Computed values

SrIn2PbCl6 (No. 146) | r2SCAN | calculated band gap: 3.61 eV
Ca2Rh3Sb (No. 166) | PET-OMAD-S (machine-learned potential) (remark: without LO-TO splitting) | highest zone-center phonon: 277 cm-1
ordered ZnS0.4Se0.6 (No. 44), under uniaxial strain of -1.2% in the [010] direction | AM05 | calculated smallest direct gap: 1.550 eV [measured: ZnS0.4Se0.6 (alloy, F-43m): band gap 2.83 eV (film, optical transmittance)]
Zn4InGaO7 (No. 194), under uniaxial strain of +2% in the [1-100] direction | PBEsol (remark: doubtful) | mean electronic relative permittivity: 4.821 | long-wavelength refractive index (mean over directions): 2.196
GdCuO2 (P63/mmc), at 3 GPa | DD-r2SCANH | largest spin moment on one atom: 6.941 μB
Mg5SSe4 (Immm), at 4 GPa | r2SCAN-L | calculated band gap: 2.41 eV
Cs2PbI4 (No. 12) | r2SCAN+SOC | hole mass (harmonic mean over directions): 1.536 m_e
ordered Cd0.75Hg0.25S0.25Te0.75 (No. 156) | HSE06 | calculated smallest direct gap: 0.645 eV
ordered Ga0.8Al0.2Sb (No. 44), +6.75% shear, axes [001] and [010] | PBEsol | lowest optical phonon at the zone centre (negative if imaginary): 45.35 cm⁻¹
B2NP (P-4m2), at 2 GPa | vdW-DF3-opt2 (remark: without LO-TO splitting) | highest zone-center phonon: 910 cm-1
YScC (No. 10), under uniaxial strain of +0.8% in the [010] direction | PET-OMat-S (machine-learned potential) (remark: without LO-TO splitting) | highest zone-center phonon: 504 cm-1
SrTlAlTeSe3 (No. 39) | PET-OMAD-S (machine-learned potential) | shear modulus (Hill average): 13.95 GPa | Young's modulus (Hill average): 35.75 GPa | Poisson's ratio (Hill average): 0.281 | longitudinal speed of sound in a polycrystal: 2.912 km/s | transverse speed of sound in a polycrystal: 1.607 km/s | elastic Debye temperature: 171.6 K
In6N2P3As (P3m1) | r2SCAN | lattice constant a: 3.982 Å | lattice constant c: 19.73 Å | density: 5.423 g/cm³ | mean distance to the nearest neighbour: 2.367 Å
In5Cl2Br3 (C2/m) | r2SCAN | density: 4.241 g/cm³ | mean distance to the nearest neighbour: 3.214 Å | lattice constant a: 15.43 Å | lattice constant b: 4.648 Å | lattice constant c: 11.03 Å | β of the conventional cell: 118.9 °
Ga2Al2As3Bi (No. 35) | PBEsol (remark: without LO-TO splitting) | highest zone-center phonon: 343 cm-1
SrTiSb (No. 139), biaxially strained by +1% in the (110) plane | MACE-MPA-0 (machine-learned potential) | volume: 28.1 Å³/atom
ordered Cd0.4Hg0.2Zn0.4Te (No. 160) | PET-OMAD-S+D3(BJ) (machine-learned potential) | volume: 30.6 Å³/atom
Ba2NiPt2 (No. 164) | PET-OMat-S (machine-learned potential) | volume: 32.5 Å³/atom
In3Sc2Au2Zn (P-4m2), on the lattice of Mg3Sc2Au2Zn | r2SCAN | density of states within about 0.2 eV of the Fermi level: 0.453 states/eV per atom
BiSbSTeSe (No. 8) | r2SCAN+D3(BJ) | mean distance from Te to its 3 nearest neighbours: 3.082 Å | mean distance from Se to its 3 nearest neighbours: 2.940 Å
CuAuCdGeS3Te (P1), at 4 GPa | PBEsol | volume: 21.0 Å³/atom
ordered In0.4Al0.6As (No. 119), at 3 gigapascals | r2SCAN+SOC | volume: 24.0 Å³/atom
Al6WO12 (No. 148) | r2SCAN | static dielectric constant: 20.6
In2Al4P3Sb3 (No. 156), lattice parameters set to In2Ga4P3Sb3 values | TPSS | calculated band gap: 0.55 eV
ordered GaTe0.5S0.5 (No. 186) | LDA | volume: 24.7 Å³/atom
In5P4As (R3m) | PBEsol | volume: 25.9 Å³/atom
ZnSnF6 (No. 149) | PET-MAD-S 1.6 (machine-learned potential) | shear modulus (Hill average): 32.27 GPa | Young's modulus (Hill average): 80.84 GPa | elastic constant C11: 81.38 GPa | elastic constant C12: 29.80 GPa | elastic constant C13: 41.02 GPa | elastic constant C33: 114.8 GPa
Sr2LaTaSe6 (No. 148), lattice parameters set to Ba2LaTaSe6 values | PBEsol | calculated band gap: 0.72 eV
ordered ZrS1.5Te0.5 (No. 156) | AM05+SOC | density of states within about 0.2 eV of the Fermi level: 0.254 states/eV per atom
Ni3Sn (P63/mmc), +1.6% biaxial strain in the (10-10) plane | SevenNet-l3i5 (machine-learned potential) | energy relative to the unstrained cell: 4.245 meV/atom | mean in-plane stress, positive in tension: 3.233 GPa
CaPtAu2 (No. 123) | PBEsol | bulk modulus: 129 GPa
MnNb2O6 (No. 12) | RS-DDH | largest spin moment on one atom: 4.399 μB